Computed values

We ran r²SCAN+rVV10 on Sr2AsI (space group R-3m) and found that its ΔH_f is -1.71 eV/atom.
When hexagonal TiNbB4 (space group P6/mmm) is calculated with DFT-r2SCAN, the ΔH_f is -0.95 eV/atom.
When monoclinic NaMnCd3P3 (space group Pm) is calculated with r²SCAN+rVV10, the ΔH_f is -0.32 eV/atom.
When chalcopyrite AgGaS2 (space group I-42d) is calculated with DFT-PBE, the ΔH_f is -0.52 eV/atom. In the lab, it shows a formation enthalpy of -302.8 kJ/mol (298 K, EMF).
When Rb2PdCr9S16 (space group P1) is calculated with DFT-r2SCAN, the ΔH_f is -1.06 eV/atom.
We ran DFT-r2SCAN on rhombohedral MnWF6 (space group R-3) and found that its ΔH_f is -2.71 eV/atom.
We ran DFT-r2SCAN on trigonal Ti7Fe9Al2 (space group P-31m) and found that its ΔH_f is -0.25 eV/atom.
We ran r²SCAN+U on orthorhombic K2Ag4Cr3O12 (space group Cmcm) and found that its ΔH_f is -1.42 eV/atom.
When monoclinic As2Te11Cl4 (space group C2) is calculated with r²SCAN+D4, the ΔH_f is -0.24 eV/atom.
When cubic RhBe (space group Pm-3m) is calculated with DFT-PBE, the ΔH_f is -0.60 eV/atom.
We ran DFT-PBE on orthorhombic TmPdGa2 (space group Cmcm) and found that its ΔH_f is -0.79 eV/atom.
When Ti3Ni7Be2 (space group R-3m) is calculated with DFT-r2SCAN, the ΔH_f is -0.34 eV/atom.
We ran DFT-r2SCAN on tetragonal Sr3Lu2O2F8 (space group I4/mmm) and found that its ΔH_f is -4.15 eV/atom.
We ran r²SCAN+rVV10 on 3R-calcium disilicide and found that its ΔH_f is -0.44 eV/atom. Experimentally, CaSi2 (6-layer polytype, R-3m) has a formation enthalpy of -113.4 kJ/mol (powder, 298 K, Knudsen effusion mass spectrometry and microbalance).
When monoclinic Pb(BF4)2 (space group C2) is calculated with DFT-r2SCAN, the ΔH_f is -2.97 eV/atom.
We ran DFT-r2SCAN on monoclinic Ca3Y4Te5Cl8 (space group C2/m) and found that its ΔH_f is -2.24 eV/atom.